First-principles data

Pt3RuSi4V2 (P-4m2, no. 115), at 15 GPa / r2SCAN / a: 3.733 Å / unit-cell edge length c: 10.29 Å / ρ: 10.43 g/cm3 / average nearest-neighbor distance ⟨dNN⟩: 2.394 Å / average V-site bond length (12 nearest neighbors): 2.877 Å
Co5Ir (P-62m, no. 189) / RPA@PBEsol (remark: doubtful: it includes the strain energy of another functional's geometry) / formation energy from the elements: -0.1 eV atom⁻¹
NiRu2W (P4/mmm, no. 123) / MACE-MPA-0 (machine-learned potential) / elastic tensor component C44: 172.2 GPa / Poisson's ratio from the Hill-averaged bulk and shear moduli: 0.301 / isotropic aggregate VP: 6.116 km/s / polycrystalline transverse sound velocity: 3.261 km/s / Debye temperature derived from elastic moduli: 455.2 K
N2SSeSr5 (Cm, no. 8) / HSE06 / formation energy from the elements: -1.2 eV atom⁻¹
InS2Se2Ta2 (Cc, no. 9), Cc order with 57% unlike pairs / PET-OMat-S (machine-learned potential) / V/N: 24 Å³ per atom
C16H16N2Te4 (P-1, no. 2) / rVV10 / V/N: 12 Å³ per atom
AgBiCu2Se4 (I-42m, no. 121) / SevenNet-l3i5 (machine-learned potential) / formation energy from the elements: -0.2 eV atom⁻¹
Co4Ni2Pd (R3m, no. 160) / MACE-MPA-0 (machine-learned potential) / elastic tensor component C44: 86.47 GPa / Poisson's ratio from the Hill-averaged bulk and shear moduli: 0.289 / isotropic aggregate VP: 5.906 km/s / polycrystalline transverse sound velocity: 3.219 km/s / Debye temperature derived from elastic moduli: 470.9 K
Cl6KNaPu (Cm, no. 8) / HSE06 / magnetization M: 0.4 μB per atom
F6In2MnZn (Fm-3m, no. 225), -3% uniaxial strain along [110], other dimensions held / HSEsol / largest local spin magnetic moment μ_spin: 4.410 μB
CdHgSSe (P3m1, no. 156), -0.8% biaxial strain in the (0001) plane / HSE06 / calculated band-gap energy: 0.7 eV
C2H6Cl5TaTe (Cmc2_1, no. 36) / rVV10 (remark: without LO-TO splitting) / maximum zone-center phonon frequency (no LO-TO splitting): 3099 cm-1
MnPt3Si4Y2 (P-4m2, no. 115) / SG4 / V/N: 16 Å³ per atom
Be3Cd3S2Se4 (P3m1, no. 156) / HSE06 / formation energy from the elements: -0.7 eV atom⁻¹
BCo (Pnma, no. 62), -0.75% biaxial strain in the (100) plane / r2SCAN / a: 5.160 Å / b: 3.022 Å / unit-cell edge length c: 3.857 Å / ρ: 7.704 g/cm3 / average nearest-neighbor distance ⟨dNN⟩: 1.945 Å / minimum first-shell coordination distance d_min of B: 1.824 Å; vs experiment: BCo (Pnma): a = 5.243, b = 3.037, c = 3.948 Å (diffraction, on the paper's own axes); unstrained BCo (orthorhombic, Pnma): density = 7.25 g/cm³
HISTi (R3m, no. 160) / rVV10 / minimum optical phonon frequency ω_min at the Γ point (imaginary modes negative): 121.2 cm-1 / strong-absorption edge at α = 10 × 10⁴ cm⁻¹: 1.289 eV / optical reflectance for 589 nm light: 43.48 % / 589 nm refractive index: 4.540 / k (589 nm): 1.199 / 193 nm refractive index: 1.330
FeHfLiO6Sn (R3, no. 146), on the lattice of LiFeHfTiO6 / HSE06 / average nearest-neighbor distance ⟨dNN⟩: 1.986 Å / average Sn-site bond length (3 nearest neighbors): 1.995 Å
Ag14CoNi (Cmmm, no. 65) / PBEsol / V/N: 16 Å³ per atom
Zr2Hf2PtSe10 (P3m1), -0.75% uniaxial strain along [11-20] / r2SCAN+rVV10 / strain energy: 0.554 meV/atom / σ_uniaxial (tensile > 0): -0.912 GPa
Hf3S2SeTaTe5 (Pm, no. 6), -3% biaxial strain in the (010) plane / rVV10 / V/N: 27 Å³ per atom
AsCeORu (P4/nmm, no. 129) / PBEsol / V/N: 16 Å³ per atom
As3SbSi2Zn2 (C2, no. 5) / LDA / electron band mass: 0.09 m₀
Au3PSe4 (I-42m, no. 121) / LDA / V/N: 24 Å³ per atom
Ge2NbSi2W (C2/m, no. 12), at 2.5 GPa / r2SCAN / maximum first-shell bond length around niobium: 2.717 Å / relative volume change: -1.289 %